With PBEsol, we obtain for Zn3Pt (I4/mmm) a volume of 13.7 Å³ per atom.

With PBEsol, we obtain for AuBPAs (Pmm2) a volume of 16.1 Å³ per atom.

Calculations on NiZn2Si (I4/mmm) with r²SCAN yield a volume of 12.5 Å³ per atom.

Calculations on ScIn2AlN4 (R-3m) with PBEsol yield a volume of 11.1 Å³ per atom.

Calculations on Mn3Ir (Pm-3n) with r2SCAN-L (remark: not the ground state; doubtful) yield a volume of 12.5 Å³ per atom.

Calculations on Mg3YAu4 (P4/mmm) with PBEsol yield a volume of 18.8 Å³ per atom.

Calculations on GaInCu2Se4 (I-4) with r²SCAN yield a volume of 25.2 Å³ per atom.

Calculations on CdMgSe2 (I41/amd) with vdW-DF2 yield a volume of 24.3 Å³ per atom.

Calculations on AlNi2Pd (P4/mmm) (at 7.5 GPa) with HSE12 (remark: doubtful: the cell isn't fully relaxed) yield a volume of 12.2 Å³ per atom.

Calculations on AlGa2InAs4 (Cm) with r²SCAN yield a volume of 24.1 Å³ per atom.

With r²SCAN, we obtain for TaW3Si2C6 (P3m1) a volume of 12.2 Å³ per atom.

With HSE06, we obtain for ceria (CeO2) (Fm-3m) a volume of 13.1 Å³ per atom. Experiment gives CeO2 (Fm-3m) a volume of 13.18 Å³/atom (298 K, diffraction).

With HSE06, we obtain for Zn3HgSe4 (P-43m) a volume of 24.6 Å³ per atom.

Calculations on B5N3PAs (Imm2) (at 4 GPa) with PBEsol yield a volume of 8.1 Å³ per atom.

Calculations on InScS2 (R3m) with r²SCAN yield a volume of 22.7 Å³ per atom.

With SevenNet-l3i5+D3(BJ) (machine-learned potential), we obtain for Sr2Mg3O5 (Immm) (-0.8% uniaxial strain along [001]) a volume of 12.9 Å³ per atom.

Calculations on Cd3STe2 (Imm2) with BEEF-vdW yield a volume of 33.4 Å³ per atom.

With MACE-MPA-0+D3(BJ) (machine-learned potential), we obtain for β-GaS (P63/mmc) a volume of 21.4 Å³ per atom. Experiment gives GaS (P63/mmc) a volume of 21.57 Å³/atom (diffraction).

Calculations on TlSrBaRbI6 (R3) with PET-OMAD-S+D3(BJ) (machine-learned potential) (remark: doubtful: it relaxed to a cell whose proportions differ from the given one's by over 8%) yield a volume of 45.5 Å³ per atom.

Calculations on Y2MgN (P63/mmc) with r²SCAN yield a volume of 22.2 Å³ per atom.

Calculations on AlInBeSe2S2 (C2) with HSE06 yield a volume of 22.5 Å³ per atom.

Calculations on InZnTi4O2 (P-6m2) (-1.2% biaxial strain in the (10-10) plane) with PET-OMAD-S (machine-learned potential) yield a volume of 13.2 Å³ per atom.

With PBEsol, we obtain for GaAlFe6Ge4 (Immm) a volume of 13.9 Å³ per atom.

Calculations on LaBr2I (Cmcm) with PBEsol yield a volume of 32.5 Å³ per atom.

With PBEsol, we obtain for AlB3P4 (R3m) a volume of 13.4 Å³ per atom.

With SevenNet-l3i5 (machine-learned potential), we obtain for Cu2InGaSe2O2 (Fmm2) a volume of 17.8 Å³ per atom.

Calculations on Ta3NbCN3 (P3m1) with r2SCAN+D3(BJ)-ATM yield a volume of 10.9 Å³ per atom.

Calculations on PdMn7 (Fm-3m) (-2% biaxial strain in the (001) plane) with r²SCAN (remark: doubtful) yield a volume of 15.4 Å³ per atom.

Calculations on TaNbN2 (Pmma) with PBEsol yield a volume of 10.4 Å³ per atom.

With r2SCAN-L, we obtain for AlCu (P6/mmm) a volume of 15.0 Å³ per atom. Experimentally, AlCu (C2/m) has a volume of 14.03 Å³/atom (diffraction).

With r2SCAN+SOC, we obtain for Zn4AuPt3 (P4/mmm) a volume of 14.5 Å³ per atom.

With LDA, we obtain for BiSAt (P21/m) a volume of 34.4 Å³ per atom.